Computed values

r2SCAN+rVV10 predicts that Rb<sub>3</sub>Zr<sub>2</sub>P<sub>5</sub>S<sub>18</sub> [Cc, monoclinic] has a volume per atom of 27.1 Å³ per atom. Measurements on it find a volume of 27.28 Å³/atom (diffraction).
r²SCAN gives Fe<sub>2</sub>RuRh<sub>9</sub> [P4/mmm, tetragonal] a mean net atomic charge of Fe from Bader analysis of 0.77 e, a mean net atomic charge of Ru from Bader analysis of 0.25 e and a mean net atomic charge of Rh from Bader analysis of -0.20 e.
r²SCAN predicts that YSc<sub>2</sub>Pd<sub>4</sub>Al [R-3m, rhombohedral] has an unscreened plasma frequency of 3.52 eV, an RMS Fermi velocity of 3.88 ×10⁵ m/s, a ρ·λ of 16.8 ×10⁻¹⁶ Ω m², a smallest intraband plasma frequency of 3.49 eV, a ħω_p (max) of 3.54 eV and a product of resistivity and electron mean free path along the most favourable axis of 16.4 ×10⁻¹⁶ Ω m².
r2SCAN shifted to the HSE06 gap gives Sr<sub>2</sub>ScInS<sub>5</sub> [Cmc2<sub>1</sub>, orthorhombic] an E<sub>onset</sub> (direct absorption, α = 1/μm) of 3.22 eV, a theoretical absorption onset relative to the band gap of 0.39 eV, an E<sub>onset</sub> (direct absorption, α = 10/μm) of 3.83 eV, a 589 nm absorption coefficient due to k-conserving transitions of 0.00 per μm and a maximum theoretical PV efficiency for a 0.5-micrometer-thick absorber (direct absorption only) of 2.6 %.